Calculations on Ti9Co4NiGe8 (Immm) with GGA-PBE yield a largest spin moment on one atom of 0.000 μB.
Calculations on CuMnO2 (C2/m) with PBE+U (remark: not the ground state) yield a largest spin moment on one atom of 3.820 μB. Experimentally, it has an ordered moment of 3.03 μB (for Mn, roughly, at 4 K, by neutron diffraction, on a powder).
Calculations on Na2Ni4Zn2O7 (P42nm, no. 102) with r²SCAN yield a largest spin moment on one atom of 1.560 μB.
With TPSS, we obtain for chromium mononitride (I4/mmm, no. 139) a largest spin moment on one atom of 2.180 μB. As measured, CrN (orthorhombic, Pnma) has an ordered moment of 2.4 μB (for Cr).
Calculations on HfVO4 (Cm, no. 8) with PW91 yield a largest spin moment on one atom of 0.975 μB.
With PBE+U, we obtain for KAgCrF6 (Imma, no. 74) a largest spin moment on one atom of 2.830 μB.
Calculations on Tl2MnGeTe4 (I-42m) (+2.4% biaxial strain in the (001) plane, other dimensions held) with RPBE yield a largest spin moment on one atom of 4.456 μB.
With PBE+U, we obtain for Mn4Sn4O13 (F-43m, no. 216) a largest spin moment on one atom of 3.130 μB.
With TPSS, we obtain for SrMnSbF (P4/nmm, no. 129) (+3% uniaxial strain parallel to [001]) a largest spin moment on one atom of 3.641 μB.
With r²SCAN, we obtain for CoZnTe2 (P-4m2) (on the lattice of MnZnTe2) a largest spin moment on one atom of 2.252 μB.
With LDA, we obtain for manganese dichloride (C2/m, no. 12) ((001)-plane biaxial strain: -3%, cell clamped out of plane) a largest spin moment on one atom of 4.655 μB, an energy relative to the unstrained cell of 11.65 meV/atom and a mean in-plane stress, positive in tension of -3.225 GPa.
With r²SCAN, we obtain for MgNiTi2O6 (R3, no. 146) (7.5 GPa) a largest spin moment on one atom of 1.616 μB.
Calculations on NaCa3VO6 (R-3c) with PBE+U yield a largest spin moment on one atom of 0.000 μB.
With r²SCAN, we obtain for Cs3CuCoO4 (Cmcm, no. 63) a largest spin moment on one atom of 1.720 μB.
Calculations on Rb3V2O2F7 (C2/c, no. 15) with PBE+U yield a largest spin moment on one atom of 1.060 μB.
With GGA-PBE, we obtain for V3Al9Sn (P63/mmc, no. 194) a largest spin moment on one atom of 0.000 μB.
Calculations on Pb2TiMnO6 (Fm-3m, no. 225) with LDA (remark: not the ground state) yield a largest spin moment on one atom of 2.394 μB.
Calculations on NiTaC2 (Pnma) with GGA-PBE yield a largest spin moment on one atom of 0.000 μB.
With GGA-PBEsol, we obtain for Sr2TiMnO6 (P4/mmm, no. 123) (+2.4% uniaxial strain parallel to [110]) (remark: not the ground state) a largest spin moment on one atom of 2.325 μB, an energy relative to the unstrained cell of 5.533 meV/atom and a uniaxial stress, positive in tension of 6.582 GPa.
With r²SCAN, we obtain for Li2MnSnO4 (Imma, no. 74) a largest spin moment on one atom of 4.510 μB.
With PW91, we obtain for V3AlO6 (R3, no. 146) a largest spin moment on one atom of 1.313 μB.
With PBE+U, we obtain for Na4VNi3O8 (R-3m) a largest spin moment on one atom of 1.680 μB.
Calculations on Sr2LaRuO6 (R-3) (-1.5% biaxial strain in the (11-20) plane) with PBE0@PBE yield a largest spin moment on one atom of 2.013 μB.
With rSCAN, we obtain for iron(III) antimonate (Cmmm, no. 65) (+1.2% uniaxial strain parallel to [010]) a largest spin moment on one atom of 4.136 μB.
With HSE06, we obtain for Sr2NbRuO6 (I4/m, no. 87) a largest spin moment on one atom of 0.828 μB.
Calculations on FeB2N3 (R32, no. 155) (ferromagnetic order) with HSE06 yield a largest spin moment on one atom of 0.550 μB.
With r²SCAN, we obtain for K3MgCo2F9 (P4/mmm) a largest spin moment on one atom of 2.770 μB.
Calculations on CoTi (Pm-3m, no. 221) (at the lattice parameters of CoAl) with WC (remark: doubtful) yield a largest spin moment on one atom of 0.000 μB.
With r²SCAN, we obtain for MnZnSb2O7 (C2) (+1.6% uniaxial strain along [010], other dimensions held) a largest spin moment on one atom of 4.542 μB, an energy relative to the unstrained cell of 0.693 meV/atom and a uniaxial stress, positive in tension of 1.272 GPa.
Calculations on Tl2FeGeTe4 (I-42m, no. 121) with GGA-PBEsol yield a largest spin moment on one atom of 3.078 μB.
With GGA-PBE, we obtain for Ta3Co20B6 (Fm-3m, no. 225) a largest spin moment on one atom of 0.990 μB.
Calculations on NaMnO2 (P-1) (+1% uniaxial strain along [001]) with PBE+U yield a largest spin moment on one atom of 3.855 μB. Measurements on unstrained NaMnO2 (P-1) find an ordered moment of 2.92 μB (for Mn, neutron powder diffraction).